Computed values

1. HfTaAl$_4$ in F$\bar{4}$3m, cubic: r2SCAN intrinsic resistivity at 300 K 18 μΩ-cm
2. MgSc$_3$O in Pmmm, orthorhombic: PBEsol intrinsic resistivity at 300 K 24 μΩ-cm
3. W$_2$IrPt in Cmmm, orthorhombic: PBEsol intrinsic resistivity at 300 K 14 μΩ-cm
4. C54 TiSi$_2$ in Fddd, orthorhombic, biaxial ε$_∥$ = +0.8%, (100) plane: PBEsol intrinsic resistivity at 300 K 11 μΩ-cm; vs lab value: TiSi2 (Fddd): resistivity 17 μΩ cm (silicide on bulk Si)
5. TaZrN2 in P-62m: r2SCAN intrinsic resistivity at 300 K 31 μΩ-cm
6. Zr$_2$MoPt in Fm$\bar{3}$m, cubic: PBEsol intrinsic resistivity at 300 K 12 μΩ-cm
7. MgZrIn$_6$ in P4/mmm, tetragonal: PBEsol intrinsic resistivity at 300 K 23 μΩ-cm
8. T′-La2CuO4 in I4/mmm: PBEsol intrinsic resistivity at 300 K 27 μΩ-cm
9. Li$_2$B in R$\bar{3}$m, rhombohedral, keeping the Mg$_2$B lattice: PBEsol intrinsic resistivity at 300 K 13 μΩ-cm
10. α-Ti in P6$_3$/mmc, hexagonal, uniaxial [1$\bar{1}$00] strain of -0.8%: PBEsol intrinsic resistivity at 300 K 48 μΩ-cm; vs lab value: unstrained Ti (P63/mmc): resistivity 42 μΩ cm (293 K, handbook value)
11. BaMgAuAg in R3m, rhombohedral: r2SCAN intrinsic resistivity at 300 K 18 μΩ-cm
12. Au$_2$In$_3$Sb in P$\bar{4}$m2, tetragonal: PBEsol intrinsic resistivity at 300 K 22 μΩ-cm
13. TiNb$_2$Al$_9$ in Fmmm, orthorhombic: r2SCAN intrinsic resistivity at 300 K 24 μΩ-cm
14. AgNi$_2$InSb in P3m1, trigonal: r2SCAN intrinsic resistivity at 300 K 12 μΩ-cm
15. TiMo$_2$Si$_6$ in C222, orthorhombic: PBEsol intrinsic resistivity at 300 K 68 μΩ-cm
16. ZrAuIn in P63mc: r2SCAN (remark: doubtful) intrinsic resistivity at 300 K 50 μΩ-cm